{"compound": "ZrHf3O8", "space_group": "Pmmm", "system": "neutral O vacancy (site 4 of 4), 24-atom cell", "method": "DFT (PBEsol)", "average outward breathing displacement of the defect's nearest neighbours [angstrom]": 0.014, "largest host-atom relaxation distance [angstrom]": 0.120}
{"compound": "PbI2", "space_group": "P42/mnm", "method": "DFT (PBE)", "remark": "doubtful: it includes the strain energy of another functional's geometry", "ΔE_f [eV/atom]": -0.77, "lab value": "PbI2 (P-3m1): formation enthalpy = -41.77 kcal/mol (298 K)"}
{"compound": "PdPtSi2 (0 1 0) surface", "space_group": "No. 26", "system": "12.2 Å film", "method": "DFT (PBE)", "density of states N(E) averaged over approximately E_F ± 0.2 eV [states/eV per atom]": 0.447}
{"compound": "BiSbSeTe2", "system": "Sn_Sb center in a sheet, 1 in 4", "method": "HSE06 hybrid DFT", "remark": "doubtful: a missing or small moment may come from starting with too little spin, or none", "net magnetic moment of the simulation cell (spin only) [μB]": 0.000, "maximum atom-resolved spin moment [μB]": 0.000}
{"compound": "ReSTe (0 0 1) surface", "space_group": "No. 216", "system": "5.1 Å film", "method": "RPBE", "WF [eV]": 4.66}
{"compound": "alpha-quartz silica", "method": "MACE-MPA-0 (machine-learned potential)", "average volume per atom [Å^3/atom]": 13.4, "lab value": "volume = 12.55 Å³/atom (diffraction)"}
{"compound": "rhodium(III) oxide", "space_group": "No. 167", "method": "HSE06 hybrid DFT", "calculated minimum direct band gap [eV]": 2.628, "lab value": "Rh2O3 (III, Pbca): band gap = 1.2 eV"}
{"compound": "W2MoN3", "space_group": "No. 155", "method": "DFT (PBE)", "bulk modulus [GPa]": 366}
{"compound": "Cd3Zn2S3Se2", "space_group": "Cm", "system": "Sb substituting for S (next to 1 Cd and 3 Zn), 1 in 9", "method": "DFT (PBE)", "remark": "doubtful: the moment doesn't fit the electron count, so bands are partly filled on this k-mesh", "net magnetic moment of the simulation cell (spin only) [μB]": 0.895, "maximum atom-resolved spin moment [μB]": 0.379}
{"compound": "InAlNSb", "space_group": "R3m", "system": "(11-20) surface, 7.7 Å film", "method": "DFT-LDA", "average distance from each atom to its closest neighbor [angstrom]": 2.098, "distance between the top and bottom atomic planes of the slab [angstrom]": 7.233, "shortest interatomic distance [angstrom]": 1.795}
{"compound": "ordered Hf0.5Ti0.5O2 (0 1 0) surface", "space_group": "No. 18", "system": "10.1 Å film", "method": "r2SCAN meta-GGA", "surface formation energy [J/m2]": 1.42}
{"compound": "Cd3SeTe2", "space_group": "No. 156", "method": "DFT (PBE)", "unit-cell parameter a [angstrom]": 4.583, "unit-cell parameter c [angstrom]": 11.22}
{"compound": "GeSiO4", "space_group": "I41md", "system": "(110) surface, 4.3 Å film", "method": "r2SCAN+rVV10", "conduction band minimum below the vacuum level [eV]": 5.12}
{"compound": "zinc-blende Si0.5Ge0.5 (1 1 0) surface", "space_group": "No. 216", "system": "4.0 Å film, hydrogen-capped", "method": "HSE06@PBE", "conduction band minimum below the vacuum level [eV]": 2.56}
{"compound": "NbSiC2", "space_group": "No. 8", "method": "DFT (PBE)", "remark": "doubtful: the cell and its end members may not have kept one structure", "formation energy referenced to the P63mc phases of SiC and NbC [meV per atom]": 388.0}
{"compound": "HfGeSi4N8", "space_group": "No. 6", "method": "GFN1-xTB (tight binding)", "remark": "doubtful: the cell is unstable against strain in DFT", "shear modulus (VRH average) [GPa]": 32.00, "aggregate Young's modulus Y (VRH) [GPa]": 87.70}
{"compound": "wurtzite boron phosphide", "system": "neutral V_B center, 36-atom cell, P-rich", "method": "PBE+D4", "remark": "doubtful: it includes the strain energy of another functional's geometry", "defect formation energy [eV]": 3.07}
{"compound": "LuRbOS", "space_group": "No. 160", "method": "DFT (PBEsol)", "calculated largest spacing between adjacent energy levels near the Fermi level [eV]": 1.997, "calculated ε(lowest unoccupied) − ε(highest occupied) [eV]": 1.997}
{"compound": "TiRu", "system": "slab cut parallel to the (110) plane, about 9 Å thick, with Nb for the outermost Ti", "method": "DFT (PBE)", "average distance from each atom to its closest neighbor [angstrom]": 2.616, "thickness d from the bottommost to the topmost atom [angstrom]": 6.797, "first-neighbor distance from a substitutional site to the film's host atoms [angstrom]": 2.679}
{"compound": "bcc Fe", "space_group": "Im-3m", "system": "(001) surface, 4.2 Å film", "method": "DFT (PBE)", "magnetic moment per atom [μB/atom]": 2.78}
{"compound": "InSc2YN4", "space_group": "No. 10", "method": "PET-MAD-S 1.6 (machine-learned potential)", "shear modulus (VRH average) [GPa]": 120.6, "aggregate Young's modulus Y (VRH) [GPa]": 294.6, "ν_H": 0.222}
{"compound": "TaIrTe4", "space_group": "Pmn21", "system": "sheet, 1 layer", "method": "DFT-LDA", "WF [eV]": 4.65}
{"compound": "Mg4NaRb3F12", "space_group": "No. 229", "system": "neutral Cu_i center, 40-atom cell", "method": "DFT (PBE)", "net magnetic moment of the simulation cell (spin only) [μB]": 1, "maximum atom-resolved spin moment [μB]": 0.181}
{"compound": "Ag2Y (1 0 0) surface", "space_group": "No. 139", "system": "3.6 Å film", "method": "DFT-LDA", "WF [eV]": 3.65}